Computed values

RuB (P63/mmc), (10-10) surface, 4.9 Å film | DFT (r2SCAN) | WF 5.21 eV
chalcopyrite copper aluminum ditelluride, Zn-for-Cu substitution, sublattice concentration 1/8 | DFT (r2SCAN) | lattice parameter a 6.090 angstrom | unit-cell edge length c 11.98 angstrom | ⟨dNN⟩ (dopant site, 4-fold coordination) 2.657 angstrom | ΔV/V (per-atom volumes) 1.374 %
WSSe (Pmma, #51), neutral native Se interstitial, 24-atom host supercell | r2SCAN+D3(BJ) (remark: doubtful: the cells may differ in a second way, such as a distortion that only some of them made, so their differences needn't come from the stated change) | greatest distance moved by any host atom 0.989 angstrom
AgCd2GaS4 (Pmn21), Cu substituting for Cd, 1 in 8 | RS-DDH | computed maximum gap around the Fermi energy 1.314 eV | computed highest occupied to lowest unoccupied eigenvalue gap 0.853 eV | total spin moment per cell 1 μB | highest spin moment of any atom 0.462 μB; vs experiment: undoped AgCd2GaS4 (Pmn21): band gap 2.28 eV (single crystal, 297 K, optical absorption edge)
silver antimony telluride (AgSbTe2) (C2/m, #12), (010) slab, 6.5 Å slab | DFT-PBEsol | E_surf 0.48 J/m^2
CoPt3Ni4 (P4/mmm) | r2SCAN+rVV10 | density of states within about 0.4 eV of the Fermi energy 1.059 states/eV per atom | spin polarisation in the vicinity of the Fermi level -63.79 % | highest spin moment of any atom 2.078 μB
CaPtGa2, (010) film, about 10 Å thick, with Sr for the outermost Ca | hybrid DFT (HSE06) | computed E_gap 0.00 eV
MgScNO (P4/mmm), Hf substituting for Sc, 1 in 8 | hybrid DFT (HSE06) | computed maximum gap around the Fermi energy 1.859 eV | computed highest occupied to lowest unoccupied eigenvalue gap 0.000 eV